Calculated properties

AlCu2Ti (P4mm) by PBE → formation energy -0.20 eV atom⁻¹
1T-HfSe2 (P-3m1), +1.5% shear strain between [11-20] and [0001] by PBE+D3(BJ) → lowest q = 0 optical phonon frequency ν_opt (minus sign if imaginary) 96.35 1/cm
FeOCl-type TiNBr, -1.5% biaxial strain in the (001) plane by PBE+D3(BJ) → mean atomic volume 17.8 Å³/atom [measured: unstrained TiNBr (Pmmn): volume 18.26 Å³/atom (diffraction)]
Co7PtGe7Si (Cm), -1% biaxial strain in the (010) plane by PET-OMat-S (machine-learned potential) → mean atomic volume 13.5 Å³/atom
NiAgCu2 (R3m) by PBE → mean density of states in a window of roughly ±0.2 eV centred on EF 0.571 states/eV per atom, average electron speed at the Fermi level 5.170 10⁵ m/s
YGdO3 (P3m1), -1% uniaxial strain along [1-100] by PBEsol → total magnetic moment per atom 1.40 μB/atom
CdMn2ZnTe4 (Cm), +1% biaxial strain in the (001) plane by PBE → calculated Eg 0.31 eV
FeTi2SeS2 (C2) by PET-OMat-S (machine-learned potential) → mean atomic volume 15.6 Å³/atom
ordered GeZr0.5Ti0.5O3 (R3m), +1.2% uniaxial strain along [0001] by SevenNet-0 (machine-learned potential) → elastic strain energy 0.536 meV/atom, applied uniaxial stress (σ > 0 for tension) 1.009 GPa
fluorite-type CoSi2, -4.5% biaxial strain in the (001) plane by PET-OMat-S (machine-learned potential) → elastic strain energy 31.71 meV/atom, mean in-plane stress (negative in compression) -6.604 GPa
β-AlGaO3, +3.6% biaxial strain in the (010) plane by PBE → elastic strain energy 28.06 meV/atom, mean in-plane stress (negative in compression) 11.38 GPa
ordered Hf0.5Ti0.5Si0.5Ge0.5 (Pmm2), at 4 GPa by MACE-MPA-0 (machine-learned potential) (remark: doubtful) → mean atomic volume 16.4 Å³/atom
In2Na (I4/mmm) by MACE-MPA-0 (machine-learned potential) → polycrystalline shear modulus in the Voigt-Reuss-Hill approximation 9.06 GPa, VRH Young's modulus 24.01 GPa, elastic modulus C11 35.84 GPa, elastic modulus C12 14.05 GPa, elastic modulus C13 18.45 GPa, elastic modulus C33 33.05 GPa
ordered Hf0.5Zr0.5O2 (P21), +1.2% biaxial strain in the (010) plane by PBEsol → elastic strain energy 2.448 meV/atom, mean in-plane stress (negative in compression) 3.151 GPa
Pt2VSe4Te2 (P-3m1), at 2 GPa by PBE+D3(BJ) → mean density of states in a window of roughly ±0.2 eV centred on EF 0.484 states/eV per atom, spin polarization ratio near the Fermi energy 67.80 %, largest local spin magnetic moment μ_spin 1.657 Bohr magnetons
Ge2Si5C5 (Cm), at 1.5 GPa by MACE-MPA-0 (machine-learned potential) (remark: doubtful: it relaxed to a cell whose proportions differ from the given one's by over 8%) → mean atomic volume 12.5 Å³/atom
WNiSrBaO6 (F-43m) by r²SCAN → calculated Eg 2.52 eV
ordered Si1.5Ge1.5N4 (Pm), +2.4% biaxial strain in the (001) plane, other dimensions held by PBEsol+D3(BJ) → calculated Eg 2.53 eV
3R-InCuO2, +1.6% biaxial strain in the (11-20) plane by PBEsol+D3 → elastic strain energy 5.624 meV/atom, mean in-plane stress (negative in compression) 4.072 GPa
zinc-blende ZnSe (F-43m), +2% biaxial strain in the (111) plane by PBE+D3(BJ) → mean atomic volume 23.2 Å³/atom [measured: unstrained ZnSe (F-43m): volume 22.55 Å³/atom (diffraction)]
Li2CsSb (Fm-3m) by HSEsol → calculated Eg 1.24 eV
Ni2PdIn3 (Cmmm), +3% biaxial strain in the (001) plane by WC → mean density of states in a window of roughly ±0.2 eV centred on EF 0.555 states/eV per atom, elastic strain energy 22.93 meV/atom, mean in-plane stress (negative in compression) 6.037 GPa
CuMn3O4 (R-3m) by PBE → total magnetic moment per atom 1.66 μB/atom
La3YO6 (R-3) by SevenNet-0 (machine-learned potential) → formation energy -3.51 eV atom⁻¹